## rhombohedral CuSnS3 [R-3, no. 148]
HSE06+D3(BJ) results
remark: without LO-TO splitting
highest zone-center phonon frequency: 358 cm-1

## cubic MnGa [P2_13, no. 198]
HSEsol results
remark: without LO-TO splitting
highest zone-center phonon frequency: 216 cm-1

## monoclinic Ca4YScS6 [C2/m, no. 12], keeping the Ca4YScSe6 lattice
MACE-MPA-0 (machine-learned potential) results
remark: without LO-TO splitting
highest zone-center phonon frequency: 225 cm-1

## orthorhombic Zr5Ga [Cmmm, no. 65]
DFT-r2SCAN results
remark: without LO-TO splitting
highest zone-center phonon frequency: 189 cm-1

## cubic PdSi [Pm-3m, no. 221]
DFT-PBEsol results
remark: without LO-TO splitting
highest zone-center phonon frequency: 162 cm-1

## 2H-WTe2 [P63/mmc]
rev-vdW-DF2 results
remark: without LO-TO splitting
highest zone-center phonon frequency: 239 cm-1

## orthorhombic Hf2Zn2Sn [Cmmm, no. 65]
HSE03 results
remark: without LO-TO splitting
highest zone-center phonon frequency: 247 cm-1

## rhombohedral K2RbScI6 [R3, no. 146]
SevenNet-l3i5 (machine-learned potential) results
remark: without LO-TO splitting
highest zone-center phonon frequency: 181 cm-1

## 1T-TiS2
HSE06+D3(BJ) results
remark: without LO-TO splitting
highest zone-center phonon frequency: 415 cm-1

## monoclinic In3GaP3As [Pm, no. 6]
DFT-PBEsol results
remark: without LO-TO splitting
highest zone-center phonon frequency: 344 cm-1

## orthorhombic Ga3AlAsP3 [Pmm2, no. 25]
DFT-PBEsol results
remark: without LO-TO splitting
highest zone-center phonon frequency: 418 cm-1

## epsilon-Ti2N [P4_2/mnm, no. 136], biaxially strained by -2% in the (110) plane
GFN1-xTB (tight binding) results
remark: without LO-TO splitting
highest zone-center phonon frequency: 390 cm-1

## Mo5PtAl2 [P-4m2]
SevenNet-0 (machine-learned potential) results
remark: without LO-TO splitting
highest zone-center phonon frequency: 309 cm-1

## orthorhombic SrHfO3 [Cmcm, no. 63], keeping the SrPtO3 lattice
r2SCAN+D3(BJ)-ATM results
remark: without LO-TO splitting
highest zone-center phonon frequency: 839 cm-1

## MnP-type NiSi
DFT-PBEsol results
remark: without LO-TO splitting
highest zone-center phonon frequency: 413 cm-1
lab value: NiSi (Pnma): highest zone-centre phonon = 398 cm⁻¹ (film, Raman scattering at room temperature)

## rhombohedral CaMnF6 [R-3, no. 148], biaxially strained by +0.5% in the (0001) plane
DFT-PBEsol results
remark: without LO-TO splitting
highest zone-center phonon frequency: 628 cm-1